Compound, Symmetry, System, observed, Method, Result
Cl4K2Pd, "P4/mmm, tetragonal", -, "optical gap 1.83 eV (single crystal, 8 K, optical absorption)", HSEsol, computed bandgap 3.08 eV
Cu8Sc2TiZr, "I4/mmm, tetragonal", lattice parameters set to Sc2ZrTiAg8 values, -, r2SCAN, mean nearest-neighbor separation 2.833 Å; mean distance d_avg of the 10 nearest atoms from the Cu site 2.900 Å